Computed values

## Ge2SSe (space group Pmc21), 2D sheet, 4 layers
DFT-LDA results
remark: doubtful
conduction band minimum below the vacuum level: 3.78 eV

## NbV, thin (010)-oriented layer, about 14 Å thick ({110} on the underlying cubic axes), with Cr for the outermost V
DFT (PBE) results
density of states within about 0.2 eV of the Fermi energy: 1.407 states/eV per atom
spin polarization near E_F: 0.74 %
maximum local spin moment: 0.891 Bohr magnetons

## delafossite CuGaO2, (11-20) face, 4.5 Å film
r2SCAN meta-GGA results
calculated band gap: 0.87 eV
expt.: bulk CuGaO2 (R-3m): band gap 2.55 eV (powder, optical absorption)

## rhombohedral graphite (C), neutral V_C, 32-atom cell, from the pure elements
SCC-DFTB+LJ (tight binding) results
remark: doubtful: it includes the strain energy of another functional's geometry
formation energy E_f: 8.22 eV
expt.: C (graphite, P63/mmc): vacancy formation energy 7 eV (experimental estimate)

## HfTeS2, Cl_Te in a sheet, 12.5% Cl
DFT-LDA results
density of states within about 0.4 eV of the Fermi energy: 0.158 states/eV per atom

## NbAs (space group I41md), (110) surface, 7.3 Å film
DFT (PBE) results
E_vac − E_F: 4.01 eV

## Hf3As2 (space group C2/m)
SevenNet-l3i5 (machine-learned potential) results
incompressibility: 131 GPa

## GaInO3 (space group R-3), (0001) face, 18.8 Å film
PBE+D4 results
remark: doubtful: it includes the strain energy of another functional's geometry
E_surf: 1.43 J/m²